Ba-Sr-Ga compound BaSrGa₈ (space group C2/m) by PBE → calculated band gap Eg 0.00 eV
GaAl₂As₃ (gallium aluminum arsenide) (space group P3m1) by PBE → calculated band gap Eg 0.93 eV
SiO2 (space group Imma), +0.8% biaxial strain in the (100) plane by HSE06@PBE → calculated band gap Eg 7.13 eV; vs expt.: unstrained SiO2 (quartz, P3121): band gap 9.0 eV (approximate)
Ta-W-Al compound TaWAl₆ (space group P-6m2), in the TaWCu₆ lattice by WC → calculated band gap Eg 0.00 eV
Hg₄Se₃Te (space group Pmm2) by PBEsol+D3(BJ) → calculated band gap Eg 0.00 eV
SnGeO₂ (space group Pmn2₁) by HSEsol → calculated band gap Eg 2.01 eV
Zr-Ir-Zn compound ZrIr₄Zn (space group F-43m) by PBE → calculated band gap Eg 0.00 eV
calcite-type ScBO₃ by vdW-DF-cx → calculated band gap Eg 4.14 eV
Ge₅Si₁₁ (space group Pm), +1% isotropic strain within the (010) plane by r2SCAN0 → calculated band gap Eg 1.53 eV
PtHg3Se3Te (space group P4/mmm), on the lattice of PtPb3Se3Te by PBEsol → calculated band gap Eg 0.00 eV
ZrSSe (space group P3m1), +2.4% [11-20] uniaxial strain, lateral dimensions fixed by HSE06 → calculated band gap Eg 1.20 eV; vs expt.: ZrSSe (P-3m1): band gap 1.46 eV (single crystal, n-type, approximate)
Bi₂FeAlO₆ (bismuth iron aluminum oxide) (space group R3), +2.4% isotropic strain within the (11-20) plane by AM05 → calculated band gap Eg 0.79 eV
In₂GaS₃ (indium gallium sulfide), 2D sheet by PBEsol → calculated band gap Eg 1.93 eV
InB₇P₈ (space group Pmm2), at p = 1.5 GPa by PBE+D3(BJ) → calculated band gap Eg 0.00 eV
CdZn₂S₂Se (space group P3m1) by HSE06@PBE → calculated band gap Eg 2.34 eV
KLaSn2O6 (space group P4/mmm), +1% biaxial strain in the (110) plane by PBEsol+D3(BJ) → calculated band gap Eg 1.61 eV
ThB₁₂ (thorium boride) (space group Fm-3m), at p = 2.5 GPa by vdW-DF-cx → calculated band gap Eg 0.00 eV
K₂Au₂Zr₂PN₃ (space group Fmm2) by HSE06@PBE → calculated band gap Eg 0.95 eV
cubic BaZrO3 (space group Pm-3m), +3% biaxial strain in the (001) plane by GW (G0W0@PBEsol) → calculated band gap Eg 4.40 eV; vs expt.: unstrained BaZrO3 (cubic perovskite, Pm-3m): band gap 5.3 eV
cubic double perovskite Sr₂ZnWO₆, at p = 2 GPa by HSE06@PBE → calculated band gap Eg 4.81 eV
Sn3GeSi2N8 (space group Pm), -1.5% biaxial strain in the (010) plane by PBEsol → calculated band gap Eg 1.28 eV
CaTiO₃ (calcium titanium oxide) (space group Amm2) by GW (G0W0@PBE) → calculated band gap Eg 4.13 eV; vs expt.: CaTiO3 (perovskite): band gap 3.5 eV (approximate value)
antifluorite Li₂Te by GW (G0W0@PBE) → calculated band gap Eg 3.78 eV
ScBi₂GaO₆ (scandium bismuth gallium oxide) (space group R-3) by HSE06 → calculated band gap Eg 3.90 eV
α-CsSnI3 (space group Pm-3m) by LDA → calculated band gap Eg 0.36 eV
WMoS₂Se₂ (space group P-6m2), +1.5% isotropic strain within the (0001) plane by HSE06@PBE → calculated band gap Eg 0.85 eV; vs expt.: WMoS2Se2 (alloy, P63/mmc): optical gap 1.74 eV (nanostructure, UV-Vis absorbance)
W-Ru-Fe compound W₂RuFe₃ (space group Ama2), -1% isotropic strain within the (010) plane by PBEsol → calculated band gap Eg 0.00 eV
CdZnTe₂ (cadmium zinc telluride) (space group Pmm2), +1.5% isotropic strain within the (001) plane by PBE0@PBE → calculated band gap Eg 2.12 eV
ScY6Li (space group P-6m2) by r2SCAN → calculated band gap Eg 0.00 eV
B₆N₃AsP₂ (space group P31m) by LDA → calculated band gap Eg 0.23 eV
Hf₃SSe₅ (space group R3), -1% isotropic strain within the (0001) plane by HSE06@PBE → calculated band gap Eg 1.20 eV
Ta2WMo2 (space group I4mm), -0.75% biaxial strain in the (001) plane by r2SCAN → calculated band gap Eg 0.00 eV